Compound	Symmetry	Method	Remark	Result	experimental value
MoMn$_3$As$_3$	P2/m	r2SCAN+rVV10	-	formation energy from the elements -0.4 eV per atom	-
BiRuTaO$_7$	P-1	r2SCAN+rVV10	-	formation energy from the elements -1.8 eV per atom	-
TlGeSe	R-3m	r2SCAN+rVV10	-	magnetic moment per atom 0.0 μ_B/atom	-
Ta$_2$MoN$_5$	Cmcm	DFT (r2SCAN)	the magnetic order is undecided	maximum local magnetic moment 0.41 Bohr magnetons; net magnetization 0.00 T; magnitude of the spin polarisation P at the Fermi energy 0.00 %; magnetic energy difference ΔE = E$_{other}$ − E$_{FM}$ (lowest-energy other order) -3 meV per magnetic atom	-
Mn$_2$O(PO$_4$)	C2/c	r2SCAN+U	-	ρ 3.97 g/cm^3; E$_{hull}$ (compound itself excluded from the hull) 21 meV per atom	-
Al2TiS4	Fd-3m	r2SCAN+rVV10	-	ρ 2.89 g/cm^3; E$_{hull}$ (compound itself excluded from the hull) 170 meV per atom; energy of cohesion 4.75 eV per atom; Fermi-level density of states 0.11 per eV per atom	-
CSb3	Pmma	r2SCAN+rVV10	-	volume per atom 28 A^3/atom	-
Cu$_3$SF	P1	r2SCAN+rVV10	-	magnetic moment per atom 0.0 μ_B/atom	-
Cd$_3$OsO$_6$	Ia-3	DFT (r2SCAN)	-	volume per atom 13 A^3/atom	-
Ba$_3$YN$_3$	Cmc2$_1$	r2SCAN+rVV10	-	formation energy from the elements -1.0 eV per atom	-
chromium(II) selenide (CrSe)	I4/mmm	hybrid DFT (HSE06)	-	volume per atom 25 A^3/atom	CrSe (P63/mmc): volume 17.97 Å³/atom (diffraction)
AuInTe2	I-42d	r2SCAN+rVV10	-	shear modulus G 15.3 GPa; Young's modulus 41.9 GPa	-